{"formula": "Fe3Si", "sg": "Fm-3m", "xc": "r2SCAN", "G-modulus [GPa]": 50, "tensile modulus [GPa]": 137, "measured": "shear modulus = 88 GPa (experimental value quoted from Rausch and Kayser), Young's modulus = 228 GPa (experimental value quoted from Rausch and Kayser)"}
{"formula": "Hf4AgZn", "sg": "P4/mmm, #123", "xc": "r2SCAN", "G-modulus [GPa]": 64, "tensile modulus [GPa]": 164}
{"formula": "HfCuSi2", "sg": "P4/nmm, #129", "xc": "r2SCAN", "G-modulus [GPa]": 94, "tensile modulus [GPa]": 231}
{"formula": "ZrZn2Sn", "sg": "P4/mmm", "xc": "r2SCAN", "G-modulus [GPa]": 63, "tensile modulus [GPa]": 157}
{"formula": "La3AlGe", "sg": "Pmc21, #26", "xc": "r2SCAN", "G-modulus [GPa]": 27, "tensile modulus [GPa]": 68}
{"formula": "Zr6NiGa2", "sg": "P-62m", "xc": "r2SCAN", "G-modulus [GPa]": 56, "tensile modulus [GPa]": 143}
{"formula": "double perovskite Sr2YTaO6", "xc": "r2SCAN", "G-modulus [GPa]": 80, "tensile modulus [GPa]": 203}
{"formula": "Sc3MgN", "sg": "Pm-3m, #221", "xc": "r2SCAN", "G-modulus [GPa]": 63, "tensile modulus [GPa]": 155}
{"formula": "Sc6SeO12", "sg": "R-3, #148", "xc": "r2SCAN", "G-modulus [GPa]": 87, "tensile modulus [GPa]": 225}
{"formula": "chromatite (CaCrO4)", "xc": "r2SCAN+rVV10", "G-modulus [GPa]": 31, "tensile modulus [GPa]": 83}
{"formula": "Hf5BN4", "sg": "I4/m, #87", "xc": "r2SCAN", "G-modulus [GPa]": 181, "tensile modulus [GPa]": 440}
{"formula": "body-centered cubic Li", "xc": "r2SCAN", "G-modulus [GPa]": 5, "tensile modulus [GPa]": 12, "measured": "shear modulus = 4.24 GPa (bcc, 298 K), Young's modulus = 12 GPa"}
{"formula": "Ba2HfO4", "sg": "I4/mmm, #139", "xc": "r2SCAN", "G-modulus [GPa]": 62, "tensile modulus [GPa]": 159}
{"formula": "Pm2YSi2", "sg": "P4/mbm, #127", "xc": "r2SCAN", "G-modulus [GPa]": 53, "tensile modulus [GPa]": 128}
{"formula": "SrIn2P2", "sg": "P63/mmc, #194", "xc": "r2SCAN+rVV10", "G-modulus [GPa]": 38, "tensile modulus [GPa]": 94}
{"formula": "Hf4GaC2", "sg": "Cmcm", "xc": "r2SCAN", "G-modulus [GPa]": 117, "tensile modulus [GPa]": 287}